DFT results

When AlB2N3 (P63mc) is calculated with r2SCAN, the volume is 7.4 Å³ per atom.

When CdCN2 (R-3m) (+3% biaxial strain in the (11-20) plane) is calculated with PET-OMat-S (machine-learned potential), the volume is 14.1 Å³ per atom. In experiments on unstrained CdCN2 (R-3m), the volume is 13.10 Å³/atom (diffraction).

We ran r2SCAN on rhombohedral BeHg<sub>3</sub>TeS<sub>3</sub> (R3m, rhombohedral) (uniaxial strain ∥ [1-100]: -1.6%) and found that its volume is 24.7 Å³ per atom.

When tetragonal Ti<sub>4</sub>CuAl<sub>3</sub> (P4/mmm, tetragonal) is calculated with optB86b-vdW, the volume is 15.5 Å³ per atom.

We ran PBEsol on rhombohedral Al<sub>7</sub>As<sub>2</sub>Sb<sub>5</sub> (R3m, rhombohedral) (uniaxial strain ∥ [11-20]: +1%) and found that its volume is 27.4 Å³ per atom.

We ran HSE06+D3(BJ) on Al2Se5 (C2/m) (-3% uniaxial strain along [010]) and found that its volume is 22.9 Å³ per atom.

When rhombohedral NaRuF6 (sodium ruthenium fluoride) (R-3) (+1% (0001) biaxial strain) is calculated with MS1, the volume is 15.7 Å³ per atom.

When tetragonal Sc<sub>6</sub>Cu<sub>4</sub>AlIn (I4/mmm, tetragonal) is calculated with PBEsol, the volume is 17.8 Å³ per atom.

When cubic Laves phase NbCo<sub>2</sub> (uniaxial strain ∥ [111]: +1%) is calculated with r2SCAN+SOC, the volume is 12.4 Å³ per atom. Experiment gives unstrained NbCo2 (Fd-3m) a volume of 12.95 Å³/atom (diffraction).

We ran rev-vdW-DF2 on GaZn2Ge (R3m) and found that its volume is 18.5 Å³ per atom.

We ran LDA on TaMoAs2 (Imm2) (+2% biaxial strain in the (100) plane) and found that its volume is 16.6 Å³ per atom.

When K3RbGe2As4 (Cm) is calculated with HSE06, the volume is 32.0 Å³ per atom.

When trigonal Sr<sub>3</sub>Ag<sub>2</sub>Mg<sub>2</sub>P<sub>4</sub> (P-3m1, trigonal) is calculated with PBEsol, the volume is 22.7 Å³ per atom.

We ran HSE06 on Fe3Sn2Pb (P-6m2) and found that its volume is 20.1 Å³ per atom.

When A15 V<sub>3</sub>Au (+1.2% isotropic strain within the (001) plane) is calculated with PBEsol, the volume is 14.1 Å³ per atom. Measurements on unstrained V3Au (Pm-3m) find a volume of 15.57 Å³/atom (diffraction).

We ran HSE06 on orthorhombic Al<sub>4</sub>N<sub>3</sub>As (Pmm2, orthorhombic) and found that its volume is 12.6 Å³ per atom.

We ran r2SCAN on PtIr3Ge2Si2 (Amm2) and found that its volume is 14.5 Å³ per atom.

When Sn2Ge5C (Cmm2) (-0.8% biaxial strain in the (100) plane) is calculated with SOGGA, the volume is 21.8 Å³ per atom.

When tetragonal Pd<sub>2</sub>NiSn (P4/mmm, tetragonal) is calculated with r2SCAN, the volume is 14.9 Å³ per atom.

We ran PBEsol on rhombohedral GaAlP<sub>2</sub> (R3m, rhombohedral) (+0.75% isotropic strain within the (0001) plane) and found that its volume is 20.5 Å³ per atom.

When trigonal Sb<sub>5</sub>AsP<sub>6</sub> (P31m, trigonal) is calculated with HSE06+D3(BJ), the volume is 23.6 Å³ per atom.

When Ti2HgI3Br (Cm) is calculated with r2SCAN, the volume is 33.4 Å³ per atom.

We ran SCAN+rVV10 on Hf2TiSSe5 (Cm) (at 1.5 GPa) and found that its volume is 22.7 Å³ per atom.

We ran BEEF-vdW on orthorhombic PtGe<sub>2</sub> (platinum digermanide) (Pnnm, orthorhombic) and found that its volume is 18.6 Å³ per atom. Experiment gives it a volume of 17.39 Å³/atom (diffraction).

When Nb3RuCN2 (Imm2) is calculated with r2SCAN+SOC, the volume is 11.7 Å³ per atom.

When tetragonal HfV<sub>3</sub>P<sub>2</sub> (I4mm, tetragonal) is calculated with HSE06, the volume is 13.8 Å³ per atom.

We ran PET-OMAD-S (machine-learned potential) on tetragonal Hf<sub>2</sub>MnRh (P4/mmm, tetragonal) and found that its volume is 15.9 Å³ per atom.

We ran PET-MAD-S 1.6 (machine-learned potential) on monoclinic ZnCd<sub>2</sub>C<sub>3</sub>N<sub>6</sub> (C2/m, monoclinic) (-1% isotropic strain within the (010) plane) and found that its volume is 12.1 Å³ per atom.

We ran PBEsol on cubic NaBaSb (F-43m, cubic) and found that its volume is 39.9 Å³ per atom.

We ran r2SCAN on Cd3HgTe4 (P-43m) and found that its volume is 35.3 Å³ per atom.

We ran r2SCAN on rhombohedral Ba<sub>2</sub>Rh<sub>2</sub>Al (R-3m, rhombohedral) and found that its volume is 32.7 Å³ per atom.

When CsSiS3 (P-1) (-0.75% uniaxial strain along [100]) is calculated with optB88-vdW, the volume is 28.1 Å³ per atom.